Compound & Space group & System & Theory & Remark & Result & measured \\
\hline
Si5Ge3 & P-43m & -0.75% uniaxial strain along [110] & PBEsol & - & calculated band gap E$_{g}$ 0.3 eV & - \\
molybdenum disulphide (MoS$_{2}$) & - & two-dimensional crystal, uniaxial strain of -0.8% in the sheet plane, transverse to the shortest primitive vector & PBEsol & - & ionisation energy 5.9 eV & - \\
MgCr2S4 & Fd-3m & - & MACE-MPA-0 (machine-learned potential) & without LO-TO splitting & ω$_{max}$(Γ) 354 cm-1 & - \\
ReZrS$_{2}$Te$_{2}$ & P$\bar{6}$m2, hexagonal & at 1.5 GPa & LDA & - & N(E) within ~0.2 eV of E$_{F}$ 0.945 states/eV per atom & - \\
β′-AgCd & - & - & r2SCAN+rVV10 & - & N(E) within ~0.2 eV of E$_{F}$ 0.238 states/eV per atom; mean carrier speed at the Fermi energy 16.20 10⁵ m/s & - \\
ordered InP$_{0.5}$As$_{0.5}$ & P$\bar{4}$m2, tetragonal & at 0.5 GPa & GFN1-xTB (tight binding) & - & lowest optical phonon frequency at Γ (imaginary shown as negative) 29.39 cm-1 & - \\
manganese metal (Mn) & Im$\bar{3}$m, cubic & - & rev-vdW-DF2 & - & net magnetization 0.7 μ_B/atom & - \\
Cu$_{2}$Ag$_{3}$Cl$_{5}$ & C2/m, monoclinic & under biaxial strain of -1% in the (010) plane & PBEsol & - & longest Cl–neighbour distance in the first coordination sphere 2.696 angstrom & - \\
Mg4Se3Te & P3m1 & +1.6% uniaxial strain along [1-100] & PET-MAD-S 1.6 (machine-learned potential) & - & strain energy 0.974 meV per atom; uniaxial stress (tension positive) 0.701 GPa & - \\
B20 cobalt monogermanide & - & - & PET-MAD-S 1.6 (machine-learned potential) & without LO-TO splitting & ω$_{max}$(Γ) 294 cm-1 & - \\
OsCrO$_{6}$ & P4/mbm, tetragonal & - & r2SCAN & - & mean atomic volume 12 Å³ per atom & - \\
delta3-molybdenum mononitride & - & -4.5% uniaxial strain parallel to [0001] & r2SCAN & - & mean atomic volume 10 Å³ per atom & unstrained MoN (P63mc): volume 10.01 Å³/atom (diffraction) \\